Computed values

Formula & Symmetry & Case & Theory & Remark & Result & experiment \\
\hline
AlBN₂ & Pmc2₁ & - & GW (G₀W₀@PBE) & - & computed VBM–CBM gap 5.53 eV & - \\
ordered Hf₀.₅Zr₀.₅GeO₄ & I-4 & Bi-on-Ge substitution (BiGe) (site 2 of 2), site fraction 1/4 & GGA-PBE & - & lattice parameter a 5.028 Å; cell parameter along the c axis 10.73 Å; mean dopant–neighbour distance over the 4 closest atoms 2.122 Å; relative change in volume per atom 5.698 % & - \\
w-BN & P63mc & (10-10) surface, 11.0 Å film & GGA-PBE & doubtful: it includes the strain energy of another functional's geometry & surface energy per unit area 1.97 J m-2 & - \\
Bi₄SeS₃I₄ & Pm & - & r²SCAN & doubtful: the cell and its end members may not have kept one structure & mixing energy relative to BiSI and BiSeI in the Pnma structure 1.506 meV/atom & - \\
CaV₂O₆ & C2/m & (110) face, slab thickness = 10.3 Å & GGA-PBE & - & electron affinity 4.81 eV & - \\
MgHg₂ & I4/mmm & - & MS2 & - & DOS within ~0.2 eV of EF 0.268 states/eV per atom; Fermi velocity averaged over the Fermi surface 10.72 10⁵ m/s & - \\
ordered HgSe₀.₁₂₅S₀.₁₂₅Te₀.₇₅ & Amm2 & - & r²SCAN+D3(BJ) & - & V/N 32.9 Å^3/atom & - \\
M'-type LuTaO₄ & - & - & r²SCAN+D3(BJ) & - & average high-frequency dielectric constant 4.403; n∞ (orientational average) 2.098 & electronic permittivity = 4.18 (M'-type fergusonite, P2/a, ceramic, 300 K, infrared reflectivity fit) \\
HfTiO4 & I-4m2 & (100) surface, 5.8 Å film & HSE03 & doubtful: the cells may differ in a second way, such as a distortion that only some of them made, so their differences needn't come from the stated change & computed direct band gap 4.051 eV & - \\
RuFe2Ni & P4/mmm & (110) surface, 6.3 Å film & AM05 & - & work function 4.70 eV & - \\
ordered Hf₀.₅Zr₀.₅O₂ & P2₁/c & (001) face, slab thickness = 10.7 Å & revTPSS & doubtful: it includes the strain energy of another functional's geometry & surface energy per unit area 1.40 J m-2 & - \\
SiO₂ & Pna2₁ & - & GGA-PBEsol & doubtful: it includes the strain energy of another functional's geometry & formation enthalpy -2.88 eV/atom & SiO2 (alpha, P3121): formation enthalpy = -910.94 kJ/mol (298 K) \\